Simulation summary

* tetragonal LaSeBr (P4/nmm): r2SCAN+D3(BJ) enthalpy of formation -2.34 eV/atom
* monoclinic Ag$_2$Sb (C2/c): SevenNet-l3i5 (machine-learned potential) (remark: doubtful: it relaxed to a cell whose proportions differ from the given one's by over 8%) lowest Γ-point phonon frequency excluding acoustic modes (imaginary reported as negative) 24.29 cm⁻¹
* trigonal TaTiSn$_2$C$_4$ (P3m1): HSE06 calculated electronic band gap 0.00 eV
* wolframite-type ScNbO4 (P2/c), +2% uniaxial strain along [001]: HISS calculated minimum direct band gap 6.026 eV, strain-induced change in total energy 3.418 meV per atom, uniaxial tensile stress (negative in compression) 4.833 GPa; vs observed: ScNbO4 (P2/c): optical gap 4.8 eV (from a fit with excitons, not a Tauc plot, at room temperature, by diffuse reflectance, on a powder)
* orthorhombic ordered Ta$_{1.5}$Nb$_{0.5}$Ni (Fmm2): LDA enthalpy of formation -0.22 eV/atom
* tetragonal CaPt$_2$B$_2$C (I4/mmm): r2SCAN mean density of states in a window of roughly ±0.2 eV centred on E$_F$ 0.136 states/eV per atom, direction-averaged Drude plasma frequency 3.605 eV, basal-plane Drude plasma energy ħω_p 3.620 eV, ω$_p$ ∥ c 3.575 eV, direction-averaged ρλ 28.05 10⁻¹⁶ Ω m², ab-plane ρ × λ 27.20 10⁻¹⁶ Ω m²
* monoclinic dicalcium diarsenate (Ca$_2$As$_2$O$_7$) (C2/m), in the unit cell of Ca$_2$Ta$_2$O$_7$: evGW0@r2SCAN calculated minimum direct band gap 6.308 eV
* trigonal In$_3$PAsSb (P3m1): r2SCAN bulk modulus 54 GPa
* tetragonal NaTl$_2$NbSe$_4$ (I$\bar{4}$2m): rMGGAC (remark: doubtful) m$_e$* 0.91 m_e
* tetragonal ordered MgSn$_{0.5}$Si$_{0.5}$N$_2$ (I$\bar{4}$2m): PBEsol stiffness matrix element C13 116.1 GPa, stiffness matrix element C33 235.5 GPa, stiffness matrix element C44 109.0 GPa, Poisson's ratio from the Hill-averaged bulk and shear moduli 0.286
* orthorhombic seleninyl difluoride (SeOF$_2$) (Pca2$_1$), under 2 GPa pressure: G0W0+BSE E$_b$ (lowest direct exciton) 1.203 eV, lowest bright exciton energy 5.352 eV, refractive index n at 589 nm with electron-hole interaction 1.779
* orthorhombic ordered Hg$_{0.25}$Mg$_{0.75}$Te (Amm2), ε = +2% along [001], all other strain components zero: r2SCAN strain-induced change in total energy 2.033 meV per atom, uniaxial tensile stress (negative in compression) 0.944 GPa
* orthorhombic Ga$_3$P$_2$Sb (Imm2): LDA calculated minimum direct band gap 0.719 eV; vs observed: Ga3P2Sb (alloy, F-43m): band gap 1.7 eV (film, spectroscopic ellipsometry)
* tetragonal CaZrIr$_2$Al (I$\bar{4}$m2): PET-OMat-S (machine-learned potential) isotropic shear modulus μ (Hill approximation) 34.02 GPa, Young's modulus E in the Hill approximation 93.09 GPa, stiffness matrix element C11 141.6 GPa, stiffness matrix element C12 101.2 GPa, stiffness matrix element C13 93.47 GPa, stiffness matrix element C33 212.3 GPa
* trigonal SnCSi (P$\bar{3}$m1): r2SCAN lowest Γ-point phonon frequency excluding acoustic modes (imaginary reported as negative) 76.30 cm⁻¹
* rhombohedral ordered In$_{0.5}$Ga$_{0.5}$Sb (R3m): SevenNet-l3i5 (machine-learned potential) enthalpy of formation -0.11 eV/atom
* TaRuAs (F-43m), +1.5% biaxial strain in the (111) plane: HSE06 calculated minimum direct band gap 1.425 eV
* tetragonal TiAgGa$_2$ (P4/mmm), in the unit cell of ZrAgGa$_2$: HSE06 mean density of states in a window of roughly ±0.2 eV centred on E$_F$ 0.366 states/eV per atom, Fermi-surface average of v$_F$ 5.855 10⁵ m/s
* Rh2ZnAl (P4/mmm): HSE06 mean density of states in a window of roughly ±0.2 eV centred on E$_F$ 0.213 states/eV per atom, Fermi-surface average of v$_F$ 9.256 10⁵ m/s, isotropic shear modulus μ (Hill approximation) 106.0 GPa, Young's modulus E in the Hill approximation 270.5 GPa, stiffness matrix element C11 334.1 GPa, stiffness matrix element C12 140.2 GPa
* monoclinic ordered Hf$_{0.5}$Zr$_{0.5}$STe (Cm), +1% (100) biaxial strain: HSE06+D3(BJ) mean atomic volume 25.6 Å³/atom
* orthorhombic ordered In$_{0.25}$Al$_{0.75}$N (Amm2): PBEsol on HSE06 bands + spin-orbit coupling spherically averaged electron mobility μ$_n$ (300 K) 1056 cm2/V·s, p-type carrier mobility at room temperature (orientational average) 77.77 cm2/V·s
* hexagonal chromium ditelluride (CrTe$_2$) (P6$_3$/mmc): rVV10 (remark: not the ground state; doubtful) lowest Γ-point phonon frequency excluding acoustic modes (imaginary reported as negative) 14.88 cm⁻¹
* tetragonal Pt$_2$PdCu$_3$ (P4/mmm): r2SCAN mean density of states in a window of roughly ±0.2 eV centred on E$_F$ 0.832 states/eV per atom, direction-averaged Drude plasma frequency 6.621 eV, basal-plane Drude plasma energy ħω_p 6.892 eV, ω$_p$ ∥ c 6.042 eV, direction-averaged ρλ 7.962 10⁻¹⁶ Ω m², ab-plane ρ × λ 6.961 10⁻¹⁶ Ω m²
* tetragonal MgTl$_2$SiSe$_4$ (I$\bar{4}$2m), +1% (001) biaxial strain: PBEsol strain-induced change in total energy 0.912 meV per atom, mean in-plane normal stress in the tension-positive convention 0.560 GPa
* orthorhombic TiVB$_4$ (Immm): HISS calculated electronic band gap 0.00 eV
* tetragonal MgTiGa$_2$ (P4/mmm): PET-OMAD-S (machine-learned potential) enthalpy of formation -0.35 eV/atom
* tetragonal KNi$_2$Se$_2$ (I4/mmm), under 4 GPa pressure: HSE06 (remark: doubtful: it relaxed to a cell whose proportions differ from the given one's by over 8%) mean density of states in a window of roughly ±0.2 eV centred on E$_F$ 0.612 states/eV per atom
* Hg2SSe4TeZn4 (#5), +2.4% shear strain between [100] and [010]: Stillinger-Weber (force field) (remark: without LO-TO splitting) highest phonon wavenumber at q = 0 (without LO–TO splitting) 410 cm⁻¹
* K2ZnCdSTe2 (Cm): PET-OMAD-S (machine-learned potential) bulk modulus 20 GPa
* tetragonal VW$_3$ (I4/mmm): r2SCAN lattice parameter a 4.415 Å, lattice constant c 6.248 Å, mass density 16.43 g/cm³, mean nearest-neighbour distance 2.704 Å, mean nearest-neighbour (NN) distance of tungsten for a coordination number of 8 2.704 Å
* zinc-blende beryllium selenide (F$\bar{4}$3m): r2SCAN+D4 mean atomic volume 17.0 Å³/atom
* orthorhombic MoCo$_2$ (Immm), +1% (001) biaxial strain: r2SCAN lattice parameter a 2.622 Å, b lattice parameter 3.695 Å, lattice constant c 7.715 Å, mass density 9.502 g/cm³, mean nearest-neighbour distance 2.530 Å, minimum first-shell coordination distance d$_{min}$ of Co 2.530 Å